Simulation summary

With PET-OMAD-S+D3(BJ) (machine-learned potential), we obtain for chrysene (C18H12) (P = 1 GPa) an atomic volume of 8.3 Å^3/atom. In the lab, C18H12 (C2/c) at ambient pressure shows a volume of 9.49 Å³/atom (125 K, diffraction).
With PET-MAD-S 1.6 (machine-learned potential), we obtain for PbSiGe6 [I-4] (-2.25% biaxial strain in the (110) plane, other dimensions held) a strain energy per atom of 11.50 meV per atom and a half-trace of the in-plane stress tensor (compression negative) of -3.509 GPa.
Calculations on trigonal BaRhO6I [No. 149] (P = 10 GPa) with PBEsol (remark: doubtful: two programs disagree under PBEsol) yield an effective mass of electrons of 1.45 mₑ.
Calculations on marcasite-type rhodium dinitride (+1.6% uniaxial strain parallel to [010]) with BLYP yield an electronic DOS in a window of about ±0.2 eV centered on the Fermi energy of 0.536 states/eV per atom.
With MACE-MPA-0 (machine-learned potential), we obtain for trigonal SnSb4Se7 [No. 164] (remark: doubtful: it includes the strain energy of another functional's geometry) a formation energy from the elements of -0.29 eV per atom.
With SCAN, we obtain for chalcopyrite copper aluminum selenide (+1% uniaxial strain parallel to [001]) a theoretical Eg^dir of 1.471 eV. Experiment gives unstrained CuAlSe2 (I-42d) a band gap of 2.67 eV (295 K).
With optB88-vdW, we obtain for rhombohedral Mn2SbBi [No. 166] (in the Sc2SbBi lattice) an electronic DOS in a window of about ±0.2 eV centered on the Fermi energy of 0.416 states/eV per atom, an average Fermi velocity of 6.638 10⁵ m/s, a spin polarisation near the Fermi level of 38.02 % and a largest single-site spin moment (m_max) of 3.944 μ_B.
With r2SCAN+rVV10, we obtain for monoclinic NbSn3S2Se6 [No. 10] (-0.5% uniaxial strain parallel to [001]) an electronic DOS in a window of about ±0.4 eV centered on the Fermi energy of 0.223 states/eV per atom, a strain energy per atom of 0.224 meV per atom and a uniaxial stress (tension positive) of -0.545 GPa.
With r2SCAN-L, we obtain for rhombohedral Sc2SbSe [No. 166] (under biaxial strain of -2.4% in the (11-20) plane) a theoretical electronic band gap of 0.00 eV.
Calculations on monoclinic Rb2AsGeH [No. 11] with PBEsol yield a lowest ω_opt(Γ) (< 0 if imaginary) of 39.27 cm⁻¹.
Calculations on tetragonal GaAl4As5 [No. 119] (+1% uniaxial strain parallel to [110]) with PBEsol yield an atomic volume of 23.0 Å^3/atom.
With LDA, we obtain for hexagonal TiSiC2 [No. 186] (uniaxial ε_[11-20] = +1.5%, ε⊥ = 0) an effective mass of electrons of 0.68 mₑ.
Calculations on AgAuB2O4 [C2] with r2SCAN+D3(BJ) yield an atomic volume of 12.5 Å^3/atom.
Calculations on LaGdNi4Ga2 [P-6m2] (at 12 GPa) with PET-OMat-S (machine-learned potential) yield an atomic volume of 15.7 Å^3/atom.
Calculations on orthorhombic Ag2PtI3Br [No. 38] with LDA yield a lowest ω_opt(Γ) (< 0 if imaginary) of -63.86 cm⁻¹.
With r2SCAN+D3(BJ), we obtain for tetragonal MgCu2F12 [No. 115] a crystallographic density Dx of 3.317 g cm⁻³, a mean NN distance of 1.808 angstrom, a lattice parameter a of 5.583 angstrom, a lattice parameter c of 6.093 angstrom and a ⟨dNN⟩ (Cu site, 6-fold coordination) of 1.783 angstrom.
Calculations on orthorhombic lutetium sesquioxide [No. 63] with HSE06 yield a theoretical electronic band gap of 4.11 eV. Experimentally, Lu2O3 (cubic, Ia-3) has a band gap of 5.8 eV.
With LMBJ, we obtain for tetragonal SiGeO4 [No. 82] a theoretical Eg^dir of 7.941 eV.
With SCAN0, we obtain for monoclinic C8H4N2 [No. 14] (P = 3 GPa) a theoretical Eg^dir of 4.713 eV.
With SCAN+rVV10, we obtain for tetragonal AuIn4 [No. 88] an electronic DOS in a window of about ±0.2 eV centered on the Fermi energy of 0.388 states/eV per atom.
With HSE06, we obtain for tetragonal GdAgOSe [No. 129] (under biaxial strain of +1.5% in the (001) plane) a magnetization M of 1.75 μB per atom.
Calculations on monoclinic LiH3O2 [No. 12] (under biaxial strain of +1.5% in the (001) plane) with r2SCANh yield a theoretical Eg^dir of 6.639 eV.
Calculations on tetragonal TaAlN [No. 129] with r2SCAN yield a compression modulus of 158 GPa.
Calculations on tetragonal CuAl2AsSe2 [No. 119] with HSE06 yield a theoretical Eg^dir of 1.850 eV and a hole eff. mass (directional harmonic avg.) of 0.396 mₑ.
Calculations on orthorhombic CoNi [No. 62] with EAM (force field) yield an atomic volume of 11.0 Å^3/atom.
Calculations on tetragonal Ni2CuIn [No. 123] with r2SCAN (remark: doubtful) yield an average Fermi velocity of 4.205 10⁵ m/s.
Calculations on Sc3FeO6 [Cmc21] with PET-OMat-S (machine-learned potential) (remark: not the ground state) yield a compression modulus of 150 GPa.
With MACE-MPA-0 (machine-learned potential), we obtain for tetragonal Au4Ag4Ge [No. 139] an atomic volume of 18.0 Å^3/atom.
Calculations on trigonal RbIrSbO6 [No. 149] (+5.4% shear deformation between [11-20] and [0001]) with PBEsol yield an electronic DOS in a window of about ±0.2 eV centered on the Fermi energy of 0.654 states/eV per atom, a spin polarisation near the Fermi level of 36.23 % and a largest single-site spin moment (m_max) of 0.744 μ_B.
With HISS, we obtain for Hf3InP [Cmcm] an electronic DOS in a window of about ±0.2 eV centered on the Fermi energy of 0.485 states/eV per atom.
Calculations on triclinic KHTeO3 [No. 2] with HSEsol yield a theoretical Eg^dir of 4.714 eV.
Calculations on orthorhombic CoC4N2H4F2 [No. 65] with SOGGA11 (remark: not the ground state) yield a magnetization M of 0.23 μB per atom.